{"compound": "lead cadmium tin sulfide PbCdSn₂S₄", "space_group": "Pm, No. 6", "method": "hybrid DFT (HSE06)", "computed band gap [eV]": 0.40}
{"compound": "PdSnS4", "space_group": "P2/m", "method": "rVV10", "remark": "doubtful: it relaxed to a cell whose proportions differ from the given one's by over 8%", "computed band gap [eV]": 0.00}
{"compound": "fluorite-type MgF₂", "space_group": "Fm3̄m, No. 225", "method": "DFT (r2SCAN)", "computed band gap [eV]": 7.37, "lab value": "MgF2 (P42/mnm): band gap = 12.4 eV (reflectance)"}
{"compound": "intermetallic IrCo", "space_group": "R3̄m, No. 166", "method": "HSE12", "computed band gap [eV]": 0.00}